DFT results

- ZnGeN2 in R3m, -0.8% biaxial strain in the (0001) plane: PET-MAD-S 1.6 (machine-learned potential) (remark: without LO-TO splitting) maximum zone-center phonon frequency (no LO-TO splitting) 805 cm^-1 [lab value: unstrained ZnGeN2 (Pna21): highest zone-centre phonon 785.9 cm⁻¹ (single crystal, polarized micro-Raman)]
- ordered Sn0.25Si0.75 in P3m1, #156, +1.2% axial strain in the [1-100] direction: DFT (r2SCAN) (remark: without LO-TO splitting) maximum zone-center phonon frequency (no LO-TO splitting) 466 cm^-1
- Ti3VO8 in Immm: DFT (r2SCAN) largest single-site spin moment (m_max) 0.940 Bohr magnetons
- ordered Sn0.2Si0.8C in P3m1, #156: optB88-vdW (remark: doubtful: it includes the strain energy of another functional's geometry) E_form 0.04 eV/atom
- AlYIn2N4 in C2, #5: HSEsol computed E_gap 2.19 eV
- Rb4NCl in C2/m, #12, (001) in-plane biaxial strain of -1.2%: DFT-PBEsol volume 44.8 Å3/atom
- Ni2CuAl3 in Pm, -0.75% biaxial strain in the (100) plane: DFT-PBEsol volume 12.5 Å3/atom
- rock-salt zinc(II) selenide: DFT-PBE volume 19.5 Å3/atom [lab value: ZnSe (F-43m): volume 22.55 Å³/atom (diffraction)]